Relaxed structures from a DFT study of interstitial Ag in HfZrO4 (Cmmm)

They can include metastable forms and reference structures, such as a clean host or a free molecule. Learned potentials proposed many of the starting structures, and made any amorphous part.

A periodic cell (AgHf12O48Zr12, charge +1), relaxed in r2SCAN with forces of up to 0.12 eV/Å left:
73
Lattice="6.855 -6.8707 0 -6.855 -6.8707 0 0 0 -9.7154" pbc="T T T"
Hf -3.444 -10.274 -9.689
O -2.085 -6.862 -9.691
Hf -3.409 -3.452 -9.712
O -1.33 -3.462 -9.692
Hf 0.028 -0.058 -9.687
O -1.358 -10.342 -9.643
O 4.797 -6.86 -9.645
O 0.035 -12.439 -8.101
Zr 0.073 -10.327 -8.092
O -3.424 -8.979 -8.089
O 3.41 -8.985 -8.115
O 0.029 -8.217 -8.115
Zr -3.427 -6.861 -8.09
Zr 3.369 -6.875 -8.091
O 0.007 -5.579 -8.082
O -3.425 -4.751 -8.081
O 3.403 -4.763 -8.1
Zr 0.011 -3.475 -8.088
O 0.011 -1.352 -8.088
Hf -3.39 -10.324 -6.486
O -1.312 -10.312 -6.492
O 1.371 -10.293 -6.458
Hf 3.458 -10.272 -6.481
O -4.794 -6.883 -6.488
O -2.092 -6.929 -6.476
Hf -0.019 -6.931 -6.482
O 2.067 -6.907 -6.458
O 4.753 -6.891 -6.493
Hf 6.828 -6.878 -6.489
O 1.379 -3.452 -6.486
O -1.323 -3.401 -6.476
O -0.02 -12.437 -4.877
Zr 0.011 -10.322 -4.865
O -3.43 -9 -4.852
Zr -3.479 -6.912 -4.885
Zr 3.429 -6.88 -4.864
O -0.036 -5.531 -4.932
O -3.386 -4.798 -4.934
O 3.464 -4.765 -4.877
Zr 0.061 -3.417 -4.883
O 0.014 -1.33 -4.852
O 3.431 -9.022 -4.796
O 0.012 -8.178 -4.796
O -1.353 -10.322 -3.27
Hf -6.836 -6.875 -3.256
O 4.793 -6.881 -3.269
O -2.124 -6.78 -3.271
Hf -0.107 -6.699 -3.279
Hf -3.311 -3.63 -3.275
O -1.29 -3.553 -3.268
Hf 3.421 -3.456 -3.256
O 1.351 -10.592 -3.247
O -4.775 -6.866 -3.223
O 2.088 -6.608 -3.248
O 1.362 -3.461 -3.225
Ag 1.717 -8.599 -2.473
O -0.099 -12.474 -1.594
Zr -0.17 -10.431 -1.58
O -3.41 -8.992 -1.63
O 3.673 -9.011 -1.617
O -0.24 -8.192 -1.613
Zr -3.41 -6.907 -1.605
Zr 3.606 -6.771 -1.581
O -0.014 -5.539 -1.587
O -3.394 -4.792 -1.589
O 3.542 -4.729 -1.595
Zr -0.002 -3.425 -1.605
O -0.006 -1.34 -1.63
O 1.337 -10.316 -0.066
O 2.104 -6.888 -0.066
O -4.769 -6.888 -0.01
Hf -0.007 -6.879 0.001
O 1.353 -3.446 -0.008

A periodic cell (AgHf12O48Zr12, charge +3), relaxed in r2SCAN with forces of up to 0.20 eV/Å left:
73
Lattice="6.855 -6.8707 0 -6.855 -6.8707 0 0 0 -9.7154" pbc="T T T"
O -2.098 -6.824 -9.694
Hf -0.082 -6.733 -9.663
Hf -3.406 -3.58 -9.654
O -1.366 -3.475 -9.695
Hf 3.353 -3.366 -9.676
Hf 0.045 -0.05 -9.674
O -1.41 -10.295 -9.612
O 4.805 -6.861 -9.645
O 0.024 -8.167 -8.151
O 0.031 -12.396 -8.118
Zr 0.038 -10.278 -8.087
O -3.454 -8.986 -8.064
O 3.373 -9.006 -8.149
Zr -3.465 -6.898 -8.071
Zr 3.404 -6.902 -8.093
O 0.019 -5.527 -8.064
O 3.352 -4.783 -8.136
Zr -0.005 -3.395 -8.073
O 0.005 -1.304 -8.063
O -3.45 -4.774 -8.045
Hf -0.021 -13.66 -6.474
O -1.329 -10.3 -6.462
O 1.344 -10.255 -6.464
Hf 3.424 -10.25 -6.472
O -4.792 -6.855 -6.473
O -2.088 -6.896 -6.483
Hf -0.016 -6.912 -6.486
O 2.064 -6.909 -6.494
O 4.737 -6.862 -6.496
Hf 3.428 -3.501 -6.483
O -1.359 -3.396 -6.475
O 1.346 -3.435 -6.484
Zr 0.003 -10.261 -4.865
O -3.451 -8.987 -4.893
Zr -3.443 -6.897 -4.884
Zr 3.368 -6.885 -4.871
O 0.005 -5.519 -4.914
O -3.464 -4.766 -4.893
Zr 0.017 -3.393 -4.887
O 0.008 -1.306 -4.894
O 0.056 -12.381 -4.819
O 3.383 -8.996 -4.808
O 0.034 -8.157 -4.808
O 3.377 -4.768 -4.841
O -1.396 -10.304 -3.311
O 4.818 -6.87 -3.347
O -2.081 -6.816 -3.262
Hf -0.042 -6.711 -3.303
Hf -3.366 -3.558 -3.295
O -1.349 -3.467 -3.263
Hf 3.362 -3.373 -3.284
Hf 0.054 -0.057 -3.281
O -4.76 -6.873 -3.228
O 1.32 -3.427 -3.223
O 2.112 -6.816 -3.146
O 1.326 -10.207 -3.048
Zr 3.76 -6.65 -1.652
O -0.178 -12.496 -1.628
Zr -0.348 -10.513 -1.59
O -3.418 -8.962 -1.623
O 3.615 -8.966 -1.616
Ag 1.704 -8.579 -1.621
O -0.207 -8.195 -1.627
Zr -3.41 -6.879 -1.627
O -0.017 -5.527 -1.616
O -3.429 -4.763 -1.626
O 3.571 -4.669 -1.614
Zr -0.038 -3.411 -1.615
O -0.027 -1.329 -1.619
O 2.082 -6.957 -0.192
O 1.296 -10.349 -0.098
O -4.768 -6.864 -0.019
O 1.312 -3.417 -0.013

A periodic cell (AgHf12O48Zr12, charge +3, atomic moments summing to 1.8 μB), relaxed in r2SCAN with forces of up to 0.21 eV/Å left:
73
Lattice="6.855 -6.8707 0 -6.855 -6.8707 0 0 0 -9.7154" pbc="T T T"
Hf -3.486 -10.246 -9.674
Hf -6.788 -6.905 -9.675
O -2.097 -6.791 -9.681
Hf -0.083 -6.742 -9.673
Hf -3.337 -3.539 -9.673
O -1.323 -3.491 -9.681
O -1.394 -10.315 -9.612
O 4.83 -6.838 -9.611
O 0.08 -12.375 -8.124
Zr 0.04 -10.262 -8.087
O -3.438 -8.983 -8.066
O 3.406 -8.994 -8.141
O 0.029 -8.158 -8.141
Zr -3.455 -6.886 -8.071
Zr 3.397 -6.892 -8.086
O 0.046 -5.523 -8.071
O -3.467 -4.758 -8.072
O 3.359 -4.777 -8.124
Zr 0.035 -3.395 -8.071
O 0.015 -1.297 -8.066
Hf -0.011 -13.664 -6.479
O -1.306 -10.299 -6.481
Hf 3.444 -10.267 -6.479
O 1.36 -10.241 -6.479
O -4.789 -6.853 -6.479
O -2.083 -6.87 -6.479
Hf -0.009 -6.884 -6.479
O 2.075 -6.911 -6.479
O 4.741 -6.853 -6.478
Hf 3.445 -3.489 -6.478
O -1.337 -3.412 -6.478
O 1.369 -3.428 -6.479
Zr 0.037 -10.26 -4.873
O -3.435 -8.984 -4.891
Zr -3.456 -6.886 -4.886
Zr 3.396 -6.891 -4.87
O 0.047 -5.522 -4.886
O -3.466 -4.758 -4.886
Zr 0.035 -3.395 -4.886
O 0.019 -1.298 -4.891
O 0.076 -12.375 -4.834
O 3.406 -8.994 -4.816
O 0.028 -8.157 -4.817
O 3.355 -4.777 -4.833
O -1.394 -10.314 -3.346
Hf -6.789 -6.906 -3.284
O -2.097 -6.789 -3.277
O 4.829 -6.837 -3.346
Hf -0.084 -6.741 -3.284
Hf -3.336 -3.54 -3.284
O -1.322 -3.49 -3.276
Hf 3.368 -3.376 -3.282
O -4.755 -6.878 -3.218
O 1.334 -3.402 -3.217
O 1.327 -10.213 -3.075
O 2.106 -6.943 -3.071
O -0.151 -12.467 -1.621
Zr -0.381 -10.478 -1.622
O -3.379 -8.969 -1.621
O 3.736 -8.975 -1.622
Ag 1.718 -8.575 -1.622
O -0.301 -8.176 -1.622
Zr -3.398 -6.877 -1.621
Zr 3.819 -6.673 -1.62
O 0.004 -5.523 -1.621
O -3.424 -4.757 -1.621
O 3.582 -4.685 -1.621
Zr -0.022 -3.404 -1.62
O -0.041 -1.312 -1.621
O 1.329 -10.209 -0.172
O 2.108 -6.94 -0.168
O -4.754 -6.879 -0.024
O 1.334 -3.402 -0.023

A periodic cell (AgHf12O48Zr12, charge -1), relaxed in r2SCAN with forces of up to 0.12 eV/Å left:
73
Lattice="6.855 -6.8707 0 -6.855 -6.8707 0 0 0 -9.7154" pbc="T T T"
O 1.34 -10.465 -9.714
Hf -6.734 -6.884 -9.706
O 4.85 -6.846 -9.661
O 2.167 -6.686 -9.708
Hf -3.431 -3.521 -9.704
O -1.339 -3.474 -9.672
Hf 3.369 -3.41 -9.678
O -1.386 -10.293 -9.607
O -2.058 -6.603 -9.503
O 3.41 -8.959 -8.157
O 0.043 -12.442 -8.078
Zr 0.072 -10.323 -8.087
O -3.434 -8.954 -8.102
O 0.056 -8.21 -8.146
Zr -3.468 -6.826 -8.081
Zr 3.407 -6.846 -8.098
O 0.065 -5.564 -8.085
O 3.432 -4.724 -8.061
Zr 0.027 -3.482 -8.088
O 0.051 -1.342 -8.11
O -3.463 -4.709 -8.02
Hf -3.371 -10.273 -6.474
O -1.31 -10.304 -6.471
O 1.372 -10.237 -6.465
Hf 3.453 -10.199 -6.475
O -4.807 -6.855 -6.478
O -2.08 -6.909 -6.475
Hf -0.01 -6.895 -6.5
O 2.096 -6.916 -6.467
O 4.782 -6.884 -6.473
O -1.327 -3.383 -6.476
O 1.379 -3.413 -6.48
Hf -0.028 -0.03 -6.477
O -3.452 -4.727 -4.956
O 0.036 -12.435 -4.875
Zr -3.496 -6.848 -4.873
O 0.05 -5.544 -4.919
O 3.441 -4.728 -4.887
Zr 0.047 -3.456 -4.871
Zr 0.058 -10.307 -4.843
O -3.428 -8.963 -4.834
O 3.417 -8.973 -4.776
O 0.024 -8.193 -4.832
Zr 3.425 -6.854 -4.837
O 0.047 -1.332 -4.834
O -2.098 -6.564 -3.435
O 1.372 -10.517 -3.251
O -1.377 -10.305 -3.314
O 4.847 -6.841 -3.268
Hf -3.392 -3.587 -3.259
O -1.322 -3.5 -3.284
Hf 3.377 -3.432 -3.258
Hf -6.742 -6.86 -3.237
O -4.702 -6.884 -3.184
Hf -0.072 -6.83 -3.237
O 2.163 -6.656 -3.245
O 1.337 -3.454 -3.22
Ag 1.49 -8.507 -1.894
O -0.051 -12.426 -1.607
Zr -0.29 -10.358 -1.59
O -3.52 -9.016 -1.617
O 3.645 -9.016 -1.625
O -1.139 -7.907 -1.623
Zr -3.068 -6.965 -1.604
Zr 3.656 -6.76 -1.595
O 0.044 -5.514 -1.621
O -3.337 -4.798 -1.602
O 3.594 -4.709 -1.604
Zr -0.07 -3.424 -1.615
O 0.005 -1.325 -1.619
Hf -0.005 -6.91 -0.07
O -4.691 -6.891 -0.049
O 1.33 -3.449 -0.016

A periodic cell (AgHf12O48Zr12, charge -3), relaxed in r2SCAN with forces of up to 0.16 eV/Å left:
73
Lattice="6.855 -6.8707 0 -6.855 -6.8707 0 0 0 -9.7154" pbc="T T T"
O -1.385 -10.249 -9.665
Hf -6.807 -6.857 -9.687
O -2.082 -6.873 -9.669
Hf 0.012 -6.799 -9.709
O 1.301 -10.569 -9.589
O 4.811 -6.896 -9.612
O -1.388 -3.647 -9.522
O 3.348 -8.975 -8.17
Zr -0.001 -10.313 -8.085
O -3.476 -8.945 -8.107
O 0.044 -8.194 -8.145
Zr -3.479 -6.813 -8.097
O -3.47 -4.77 -8.126
O 3.366 -4.737 -8.099
Zr 0.047 -3.47 -8.115
O 0.02 -1.34 -8.11
O -0.051 -12.451 -8.045
Zr 3.39 -6.857 -8.043
O 0.049 -5.581 -8.039
Hf -3.426 -10.261 -6.477
O 1.314 -10.261 -6.452
Hf 3.399 -10.324 -6.523
O -1.376 -10.218 -6.502
Hf -0.021 -6.959 -6.471
O -4.809 -6.914 -6.469
O -2.096 -6.947 -6.492
Hf 6.782 -6.905 -6.469
O -1.346 -3.417 -6.52
O 1.356 -3.426 -6.47
O 2.056 -6.936 -6.431
O 4.727 -6.934 -6.45
O 3.544 -9.03 -4.952
O 0.021 -5.535 -4.982
O -3.458 -4.814 -4.953
O 3.562 -4.786 -5.029
O -0.059 -12.438 -4.913
Zr -3.43 -6.918 -4.854
Zr 0.002 -3.405 -4.889
Zr -0.134 -10.302 -4.808
O -3.507 -9.045 -4.797
O 0 -8.157 -4.785
O -0.02 -1.312 -4.819
Zr 3.313 -6.936 -4.735
O 1.289 -10.59 -3.415
O -1.361 -3.713 -3.419
O -2.038 -6.804 -3.293
O 4.818 -6.822 -3.274
O 2.197 -5.832 -3.263
Hf 3.218 -3.762 -3.251
Hf -3.415 -3.46 -3.268
Hf 0.053 -13.675 -3.249
O -1.442 -10.391 -3.218
O -4.75 -6.849 -3.231
Hf 0.103 -6.612 -3.25
O 1.216 -3.339 -3.196
Ag 1.858 -8.547 -2.334
O -3.471 -9.021 -1.677
O -0.057 -12.426 -1.589
Zr -0.04 -10.329 -1.573
O 4.45 -9.219 -1.622
O -0.205 -8.117 -1.612
Zr -3.313 -6.94 -1.647
Zr 3.624 -6.805 -1.586
O -0.086 -5.467 -1.567
O -3.423 -4.831 -1.639
Zr -0.402 -3.292 -1.612
O 0.037 -1.257 -1.621
O 3.577 -4.753 -1.464
Hf 3.36 -10.258 -0.132
O 1.269 -3.388 -0.072
Hf -3.498 -10.223 -0.009
O -4.755 -6.889 -0.031
O 2.095 -6.801 -0.011

A periodic cell (AgHf12O48Zr12, charge -3, atomic moments summing to 1.5 μB), relaxed in r2SCAN with forces of up to 0.22 eV/Å left:
73
Lattice="6.855 -6.8707 0 -6.855 -6.8707 0 0 0 -9.7154" pbc="T T T"
O 1.316 -10.411 -9.677
Hf -3.503 -10.222 -9.713
O -1.381 -10.249 -9.651
Hf -6.835 -6.867 -9.693
O -2.095 -6.866 -9.673
O 4.818 -6.908 -9.617
O -1.372 -3.646 -9.513
O 3.381 -8.996 -8.154
O 0.006 -12.429 -8.071
Zr 0.032 -10.296 -8.102
O -3.469 -8.954 -8.088
O -0.003 -8.196 -8.135
Zr -3.482 -6.838 -8.095
O -3.475 -4.769 -8.135
O 3.345 -4.743 -8.104
Zr 0.072 -3.468 -8.103
O 0.03 -1.341 -8.103
Zr 3.406 -6.859 -8.033
O 0.06 -5.572 -8.048
Hf -3.411 -10.291 -6.464
O -1.363 -10.279 -6.523
O 1.329 -10.252 -6.454
O 2.038 -6.991 -6.474
O -4.799 -6.91 -6.462
O -2.1 -6.927 -6.5
Hf -0.002 -6.947 -6.474
O 4.746 -6.93 -6.468
Hf 6.774 -6.889 -6.473
Hf -3.424 -3.448 -6.515
O -1.329 -3.425 -6.516
O 1.366 -3.414 -6.463
O 0.039 -5.516 -4.98
O -3.444 -4.821 -4.95
O 3.492 -4.803 -5.008
O -0.036 -12.421 -4.93
O 3.56 -9.061 -4.933
Zr -3.421 -6.952 -4.859
Zr 0.024 -3.374 -4.886
Zr -0.108 -10.291 -4.844
O -3.485 -9.058 -4.798
O -0.086 -8.175 -4.808
O -0.012 -1.297 -4.82
Zr 3.271 -6.968 -4.667
O 1.267 -10.614 -3.373
O -1.346 -3.703 -3.407
O -2.044 -6.778 -3.282
O 4.866 -6.745 -3.251
Hf 0.099 -6.58 -3.263
Hf -3.387 -3.529 -3.288
Hf 0.041 -13.638 -3.248
O -1.444 -10.391 -3.243
O -4.741 -6.852 -3.238
O 2.176 -5.832 -3.152
Hf 3.214 -3.777 -3.231
O 1.222 -3.336 -3.188
Ag 1.829 -8.565 -2.485
O -3.459 -9.023 -1.676
O -0.031 -12.405 -1.567
Zr -0.138 -10.315 -1.606
O 4.376 -9.234 -1.596
O -0.212 -8.111 -1.608
Zr -3.335 -6.946 -1.647
Zr 3.573 -6.811 -1.621
O -0.092 -5.452 -1.551
O -3.467 -4.816 -1.629
Zr -0.393 -3.285 -1.6
O 0.029 -1.26 -1.636
O 3.606 -4.736 -1.442
Hf 3.403 -10.285 -0.075
O 1.273 -3.376 -0.077
O -4.758 -6.905 -0.032
O 2.084 -6.883 -0.006
Hf 0.012 -6.809 0.001

A periodic cell (AgHf12O48Zr12, charge -2, atomic moments summing to 0.8 μB), relaxed in r2SCAN with forces of up to 0.16 eV/Å left:
73
Lattice="6.855 -6.8707 0 -6.855 -6.8707 0 0 0 -9.7154" pbc="T T T"
O -1.415 -10.303 -9.694
Hf -6.79 -6.852 -9.7
O -2.088 -6.813 -9.669
O 1.297 -10.576 -9.611
O 4.824 -6.866 -9.607
O -1.37 -3.682 -9.52
O 3.367 -8.959 -8.15
O 0.021 -8.193 -8.174
O -0.034 -12.454 -8.057
Zr -0.02 -10.322 -8.123
O -3.48 -8.954 -8.12
Zr 3.361 -6.853 -8.107
Zr -3.455 -6.814 -8.098
O -3.467 -4.747 -8.065
O 3.385 -4.725 -8.092
Zr 0.04 -3.456 -8.098
O 0.018 -1.339 -8.131
O 0.029 -5.573 -8.022
Hf -3.413 -10.267 -6.49
O -1.377 -10.291 -6.485
Hf 3.42 -10.272 -6.499
O 1.321 -10.244 -6.489
Hf -0.02 -6.966 -6.487
O -4.81 -6.885 -6.49
O -2.095 -6.92 -6.489
O 2.054 -6.913 -6.483
O 4.732 -6.884 -6.487
Hf 6.795 -6.911 -6.489
O -1.353 -3.364 -6.489
O 1.369 -3.439 -6.489
O 0.021 -5.565 -4.961
O -0.039 -12.455 -4.923
Zr -0.012 -10.319 -4.85
O -3.479 -8.957 -4.854
Zr 3.366 -6.858 -4.856
Zr -3.468 -6.826 -4.885
O -3.463 -4.753 -4.93
O 3.387 -4.727 -4.884
Zr 0.056 -3.446 -4.874
O 3.38 -8.965 -4.836
O 0.018 -8.189 -4.793
O 0.014 -1.335 -4.84
O -1.354 -3.698 -3.45
O 1.299 -10.607 -3.37
O 4.82 -6.855 -3.355
O -1.411 -10.305 -3.279
Hf -6.794 -6.837 -3.27
O -2.098 -6.807 -3.307
Hf -0.022 -6.721 -3.269
O 2.062 -6.675 -3.264
O -4.752 -6.841 -3.232
Hf -3.412 -3.435 -3.219
O 1.273 -3.402 -3.199
Hf 3.339 -3.423 -3.247
Ag 1.934 -8.638 -1.732
O -0.119 -12.448 -1.623
Zr -0.098 -10.36 -1.625
O -3.437 -8.962 -1.631
O -0.242 -8.1 -1.626
Zr -3.34 -6.87 -1.626
Zr 3.76 -6.779 -1.619
O -0.097 -5.478 -1.625
O -3.428 -4.802 -1.629
O 3.447 -4.722 -1.628
Zr -0.373 -3.315 -1.624
O -2.316 -2.375 -1.631
O 0.077 -1.271 -1.633
Hf 3.418 -10.27 -0.073
O 1.267 -3.403 -0.061
O -4.75 -6.846 -0.03
Hf -0.001 -6.745 -0.002
O 2.084 -6.685 -0.007
Hf 3.331 -3.414 -0.011

A periodic cell (AgHf12O48Zr12, atomic moments summing to 0.8 μB), relaxed in r2SCAN with forces of up to 0.13 eV/Å left:
73
Lattice="6.855 -6.8707 0 -6.855 -6.8707 0 0 0 -9.7154" pbc="T T T"
O -1.357 -10.352 -9.651
Hf -3.432 -10.29 -9.696
Hf -0.018 -6.863 -9.705
O -2.102 -6.829 -9.676
Hf -3.394 -3.469 -9.704
O -1.311 -3.507 -9.672
Hf 0.02 -0.041 -9.695
O 4.798 -6.844 -9.645
O 0.053 -12.441 -8.095
Zr 0.073 -10.326 -8.106
O -3.425 -8.979 -8.099
O 3.419 -8.99 -8.111
O 0.02 -8.211 -8.113
Zr -3.444 -6.861 -8.086
Zr 3.365 -6.878 -8.106
O 0.011 -5.572 -8.063
O -3.42 -4.764 -8.06
O 3.384 -4.762 -8.097
Zr 0.03 -3.471 -8.084
O 0.011 -1.353 -8.098
Hf -3.389 -10.31 -6.49
O -1.323 -10.318 -6.515
O 1.368 -10.286 -6.457
Hf 3.453 -10.274 -6.474
O -4.796 -6.887 -6.473
O -2.094 -6.934 -6.478
Hf -0.018 -6.93 -6.475
O 2.068 -6.914 -6.457
O 4.756 -6.884 -6.508
Hf 6.825 -6.892 -6.49
O -1.323 -3.397 -6.479
O 1.379 -3.441 -6.471
O -0.048 -12.452 -4.891
Zr -0.013 -10.335 -4.869
Zr -3.466 -6.909 -4.879
Zr 3.443 -6.865 -4.87
O -0.043 -5.535 -4.924
O -3.372 -4.796 -4.922
O 3.484 -4.752 -4.889
Zr 0.046 -3.42 -4.877
O -3.425 -8.998 -4.85
O 3.441 -9.009 -4.812
O -0.001 -8.193 -4.808
O 0.009 -1.333 -4.85
O 1.346 -10.626 -3.316
O -1.36 -10.321 -3.264
Hf -6.835 -6.862 -3.251
O 4.796 -6.884 -3.27
O -2.118 -6.789 -3.268
Hf -0.088 -6.72 -3.268
O 2.085 -6.58 -3.305
Hf -3.331 -3.605 -3.267
O -1.299 -3.541 -3.268
Hf 3.418 -3.466 -3.25
O -4.772 -6.882 -3.229
O 1.354 -3.449 -3.228
Ag 1.728 -8.602 -2.482
O -0.056 -12.465 -1.596
Zr -0.128 -10.398 -1.589
O -3.408 -8.995 -1.629
O 3.748 -9.038 -1.566
O -0.284 -8.159 -1.582
Zr -3.403 -6.91 -1.603
Zr 3.581 -6.804 -1.587
O -0.012 -5.53 -1.596
O -3.413 -4.798 -1.595
O 3.499 -4.738 -1.598
Zr -0.015 -3.419 -1.601
O -0.01 -1.333 -1.628
O 1.369 -10.316 -0.036
O -4.769 -6.896 -0.012
O 2.074 -6.889 -0.045
O 1.356 -3.435 -0.013

A periodic cell (AgHf12O48Zr12, charge +2, atomic moments summing to 0.9 μB), relaxed in r2SCAN with forces of up to 0.20 eV/Å left:
73
Lattice="6.855 -6.8707 0 -6.855 -6.8707 0 0 0 -9.7154" pbc="T T T"
O -2.099 -6.804 -9.683
Hf -0.059 -6.765 -9.677
Hf -3.403 -3.536 -9.674
O -1.353 -3.492 -9.682
Hf 3.363 -3.374 -9.682
Hf 0.042 -0.043 -9.68
O -1.403 -10.311 -9.625
O 4.807 -6.845 -9.636
O 0.028 -12.41 -8.107
Zr 0.037 -10.294 -8.094
O -3.451 -8.973 -8.076
O 3.379 -8.987 -8.143
O 0.023 -8.18 -8.143
Zr -3.465 -6.875 -8.076
Zr 3.383 -6.875 -8.096
O 0.009 -5.539 -8.062
O -3.447 -4.756 -8.055
O 3.366 -4.758 -8.116
Zr 0.01 -3.417 -8.077
O 0.006 -1.318 -8.077
Hf -0.035 -13.693 -6.477
O -1.33 -10.302 -6.47
O 1.351 -10.265 -6.474
Hf 3.432 -10.248 -6.476
O -4.799 -6.855 -6.478
O -2.096 -6.894 -6.48
Hf -0.024 -6.915 -6.482
O 2.056 -6.899 -6.484
O 4.737 -6.861 -6.488
Hf 3.442 -3.47 -6.48
O -1.352 -3.399 -6.478
O 1.351 -3.436 -6.48
Zr 0.023 -10.288 -4.861
O -3.453 -8.974 -4.88
Zr -3.457 -6.875 -4.881
Zr 3.371 -6.869 -4.864
O 0 -5.536 -4.903
O -3.455 -4.753 -4.895
O 3.379 -4.753 -4.851
Zr 0.017 -3.417 -4.881
O 0.004 -1.319 -4.881
O 0.041 -12.405 -4.841
O 3.385 -8.983 -4.815
O 0.029 -8.176 -4.814
O -1.4 -10.318 -3.321
O 4.81 -6.852 -3.333
O -2.094 -6.799 -3.276
Hf -0.045 -6.755 -3.284
Hf -3.388 -3.527 -3.28
O -1.348 -3.488 -3.274
Hf 3.365 -3.379 -3.277
Hf 0.045 -0.047 -3.276
O -4.766 -6.87 -3.22
O 2.108 -6.802 -3.161
O 1.321 -3.427 -3.219
O 1.308 -10.304 -3.125
O -0.159 -12.486 -1.624
Zr -0.318 -10.484 -1.611
O -3.415 -8.961 -1.623
O 3.699 -8.978 -1.618
Ag 1.704 -8.581 -1.621
O -0.291 -8.184 -1.624
Zr -3.391 -6.874 -1.624
Zr 3.727 -6.679 -1.631
O -0.015 -5.532 -1.619
O -3.432 -4.76 -1.623
O 3.564 -4.678 -1.618
Zr -0.055 -3.419 -1.618
O -0.032 -1.332 -1.619
O 1.3 -10.361 -0.081
O 2.099 -6.859 -0.116
O -4.768 -6.864 -0.024
O 1.318 -3.422 -0.022

A periodic cell (AgHf12O48Zr12, charge -5), relaxed in r2SCAN with forces of up to 0.21 eV/Å left:
73
Lattice="6.855 -6.8707 0 -6.855 -6.8707 0 0 0 -9.7154" pbc="T T T"
Hf -6.784 -6.849 -9.692
Hf 3.308 -3.355 -9.705
O 1.268 -10.63 -9.576
O -1.413 -10.222 -9.624
O 4.839 -6.879 -9.632
O -2.03 -6.762 -9.538
O 2.119 -6.591 -9.541
O -1.412 -3.6 -9.503
O 3.343 -8.955 -8.177
O 0.079 -8.216 -8.166
Zr 0.011 -10.324 -8.059
O -3.484 -8.925 -8.105
Zr -3.475 -6.791 -8.111
O 0.056 -5.58 -8.068
O -3.501 -4.737 -8.097
O 3.433 -4.688 -8.055
Zr 0.033 -3.509 -8.11
O 0.029 -1.337 -8.103
O -0.063 -12.449 -8.02
Zr 3.464 -6.824 -8.042
Hf 3.401 -10.286 -6.512
Hf -3.415 -10.214 -6.459
O -1.366 -10.184 -6.473
O -4.817 -6.9 -6.478
O -2.086 -6.938 -6.477
Hf 0.01 -6.912 -6.511
Hf 6.79 -6.916 -6.45
O -1.35 -3.403 -6.506
O 1.361 -3.387 -6.476
O 1.313 -10.235 -6.439
O 2.08 -6.935 -6.426
O 4.767 -6.931 -6.396
O 0.061 -5.504 -4.996
O -3.512 -4.765 -4.96
O 3.55 -4.754 -5.032
O 0 -12.413 -4.908
O 3.53 -9.015 -4.937
Zr 0.018 -3.404 -4.876
Zr -0.11 -10.262 -4.787
O -3.512 -9.018 -4.769
O 0.037 -8.135 -4.78
Zr -3.497 -6.868 -4.85
O 0.009 -1.297 -4.789
Zr 3.344 -6.931 -4.677
O 1.277 -10.542 -3.369
O -2.042 -6.648 -3.439
O -1.38 -3.64 -3.432
O 2.189 -5.833 -3.289
Hf 0.078 -13.632 -3.212
O -1.467 -10.41 -3.238
Hf 3.406 -10.291 -3.236
O -4.706 -6.85 -3.182
O 4.861 -6.733 -3.236
Hf 0.069 -6.632 -3.225
Hf 3.206 -3.762 -3.248
O 1.204 -3.342 -3.181
Ag 1.735 -8.555 -2.133
O -3.5 -9.029 -1.662
O -0.914 -7.995 -1.676
O -0.029 -12.374 -1.568
O 4.397 -9.196 -1.6
Zr -3.014 -7.006 -1.641
Zr 3.455 -6.813 -1.598
O -0.125 -5.429 -1.569
O -3.357 -4.832 -1.628
Zr -0.449 -3.282 -1.603
O 0.033 -1.25 -1.615
Zr -0.168 -10.266 -1.546
O 3.546 -4.729 -1.461
Hf 3.328 -10.277 -0.116
Hf 0.103 -6.926 -0.118
O 1.249 -3.378 -0.061
O -4.71 -6.9 -0.043

A periodic cell (AgHf12O48Zr12, charge -5, atomic moments summing to 1.5 μB), relaxed in r2SCAN with forces of up to 0.37 eV/Å left:
73
Lattice="6.855 -6.8707 0 -6.855 -6.8707 0 0 0 -9.7154" pbc="T T T"
O 1.35 -10.308 -9.713
Hf 3.419 -3.431 -9.707
Hf 0.033 -0.066 -9.705
O -1.381 -10.239 -9.634
O 4.813 -6.952 -9.628
O 2.117 -6.715 -9.581
O -1.318 -3.455 -9.647
O -2.051 -6.721 -9.53
O 0.032 -8.189 -8.165
O 0.064 -5.544 -8.153
O 0.054 -12.427 -8.088
O -3.467 -8.975 -8.101
O 3.435 -9.001 -8.132
Zr -3.499 -6.861 -8.115
Zr 3.442 -6.893 -8.064
O -3.474 -4.777 -8.063
O 3.445 -4.741 -8.071
Zr 0.085 -3.488 -8.099
O 0.043 -1.353 -8.073
Zr 0.021 -10.31 -8.041
Hf -3.34 -10.301 -6.463
Hf 3.439 -10.272 -6.498
O -1.311 -10.233 -6.476
O 1.397 -10.185 -6.491
O -4.805 -6.908 -6.474
O -2.112 -6.892 -6.52
O 4.78 -6.899 -6.45
Hf -0.008 -6.849 -6.536
O -1.31 -3.441 -6.543
O 2.074 -6.961 -6.433
Hf 6.806 -6.889 -6.443
O 1.378 -3.394 -6.446
O -0.016 -12.356 -5.006
O -0.029 -5.465 -4.98
O -3.494 -4.811 -4.974
O 3.502 -4.772 -4.967
O 3.685 -9.059 -4.915
O -0.164 -8.097 -4.941
Zr -3.478 -6.949 -4.879
Zr -0.043 -3.348 -4.862
O -3.429 -9.029 -4.806
O 0.043 -1.248 -4.795
Zr 0.167 -10.179 -4.662
Zr 3.437 -6.966 -4.713
O -2.09 -6.616 -3.422
O 2.058 -6.23 -3.378
O -1.45 -10.441 -3.259
Hf -0.021 -6.758 -3.283
Hf -3.558 -3.668 -3.288
Hf 3.362 -3.636 -3.259
O -1.395 -3.514 -3.276
Hf 0.175 -13.35 -3.201
O -4.673 -6.968 -3.19
O 4.893 -6.697 -3.224
O 1.286 -3.427 -3.241
O 1.245 -11.328 -3.12
Ag 1.666 -8.546 -2.547
Zr -0.119 -10.275 -1.653
O -3.471 -9.059 -1.661
O 0.015 -1.259 -1.669
O -0.979 -7.985 -1.644
Zr -3.036 -7.033 -1.619
Zr 3.446 -6.875 -1.622
O -0.056 -5.464 -1.602
O -3.337 -4.865 -1.576
Zr -0.118 -3.341 -1.645
O 3.684 -9.101 -1.528
O 3.451 -4.756 -1.537
O -0.168 -12.39 -1.407
O -4.715 -6.94 -0.075
Hf 0.074 -6.934 -0.138
O 1.337 -3.394 -0.052
Hf -3.431 -3.523 -0.016
